formula  symmetry  system  method  result  experimental value
2H-aluminum phosphide  -  -  PET-OMat-S (machine-learned potential)  volume 20.9 Å³ per atom  -
BaCsI<sub>3</sub>  Pm-3m  -  TPSS  enthalpy of formation -1.80 eV atom⁻¹  -
RbKGe<sub>2</sub>O<sub>3</sub>  R-3m  using the KRbSn<sub>2</sub>O<sub>3</sub> cell parameters  HSE06@PBE  calculated electronic band gap 1.96 eV  -
yttrium oxide  R-3c  using the In<sub>2</sub>O<sub>3</sub> cell parameters  PBEsol  ⟨d<sub>NN</sub>⟩ 2.136 Å; mean bond length between the Y site and its 6 nearest neighbours 2.199 Å  -
FeVMg<sub>2</sub>O<sub>5</sub>  C2  -  PBE+U  lattice parameter a 14.80 Å; lattice constant b 5.375 Å; cell length c 5.284 Å; cell angle beta (conventional cell) 110.9 °  -
NiLiSeTe  R3m  at a pressure of 12 GPa  AM05  density of electronic states g(E) within roughly 0.2 eV on either side of the Fermi level 0.454 states/eV per atom; ⟨v<sub>F</sub>⟩ 4.885 10⁵ m/s  -
cubic barium zirconate  -  under biaxial strain of +3% in the (001) plane  rigid-ion Morse (force field)  volume 15.5 Å³ per atom  unstrained BaZrO3 (Pm-3m): volume 14.73 Å³/atom (diffraction)
AlGaAsSb  R3m  -  MACE-MPA-0 (machine-learned potential)  enthalpy of formation -0.28 eV atom⁻¹  -
SnGe  F-43m  -  r2SCAN+rVV10  volume 28.4 Å³ per atom  -
LaAlO3  Imma  -  PBEsol  CBM effective mass 0.62 m_0  -
hafnium germanate  I4<sub>1</sub>md  -  MACE-MPA-0 (machine-learned potential)  lowest zone-centre optic mode frequency (negative when imaginary) 86.17 cm⁻¹  -
Ni<sub>3</sub>CoGeSi<sub>3</sub>  Pm  -  LDA  density of electronic states g(E) within roughly 0.2 eV on either side of the Fermi level 0.285 states/eV per atom  -